First-principles data

Formula, Symmetry, Case, experimental value, Method, Remark, Result
BrClLi6O2, "P4/mmm, no. 123", under biaxial strain of -1% in the (001) plane, -, DFT-LDA, doubtful, directional harmonic mean hole mass ⟨1/mh*⟩⁻¹ 1.052 m0
A15 IrV3, -, -, volume = 13.70 Å³/atom (diffraction), LAK, -, V/N 13.8 Å^3/atom
Cd2HgS2Se, "P3m1, no. 156", -, -, HSE06 hybrid DFT, -, theoretical band gap 1.17 eV
GaIn3SSe3, -, "freestanding sheet, +0.75% in-plane biaxial strain", -, MS2, -, E_vac − E_CBM 4.47 eV
Zr2VRu3Si3, Amm2, "+2% biaxial strain in the (001) plane, other dimensions held", -, DFT (PBEsol), -, ⟨dNN⟩ 2.536 Å; minimum first-shell coordination distance d_min of V 2.606 Å; distance from V to its farthest first-shell neighbor 3.056 Å
ScGaN2, R-3m, -, -, optB88-vdW, -, theoretical band gap 1.50 eV
H6Na2Pt, "Fm-3m, no. 225", under biaxial strain of +3% in the (001) plane, -, DFT (PBEsol), -, E(ε) − E(0) 2.471 meV atom⁻¹; average in-plane stress (tensile positive) 1.370 GPa
EuO6PbTi2, "P4/mmm, no. 123", -, -, DFT (PBEsol), -, magnetic moment 0.68 μ_B/atom
GeO, "Fm-3m, no. 225", -, -, DFT (PBEsol), -, V/N 13.0 Å^3/atom
Ag2InO4Sc, "P-3m1, no. 164", -, -, HSE06 hybrid DFT, -, "theoretical direct gap Eg,dir 2.940 eV"
bcc Fe, Im-3m, -, bulk modulus = 168 GPa (293 K), DFT (PBE), -, K0 191 GPa
zinc-blende InP, F-43m, +1% biaxial strain in the (001) plane, "unstrained InP (sphalerite, F-43m): band gap = 1.3 eV", DFT (PBEsol), -, theoretical band gap 0.48 eV
Co3PdGeSi3, Pm, -, -, r2SCAN meta-GGA, -, electronic density of states near the Fermi level (within about 0.2 eV) 0.286 states/eV per atom
AlCd2GaO8Sc2, "Pm, no. 6", -, -, DFT (PBEsol), -, heat of formation -2.46 eV per atom
Li2N2Sn, "P-3m1, no. 164", sheared by +1.12% between the [0001] and [1-100] axes, -, r²SCAN+rVV10, -, E(ε) − E(0) 0.381 meV atom⁻¹; σ_shear 1.101 GPa
In3Al2P3As2, Cm, +1.5% biaxial strain in the (001) plane, -, DFT (PBEsol), -, V/N 24.6 Å^3/atom